compound; space group; case; method; remark; volume [Å³ per atom]; observed
CuGaCl₄; No. 82; biaxially strained by +2% in the (001) plane; MACE-MPA-0 (machine-learned potential); doubtful: it relaxed to a cell whose proportions differ from the given one's by over 8%; 30; unstrained CuGaCl4 (P-42c): volume 24.90 Å³/atom (288 K, diffraction)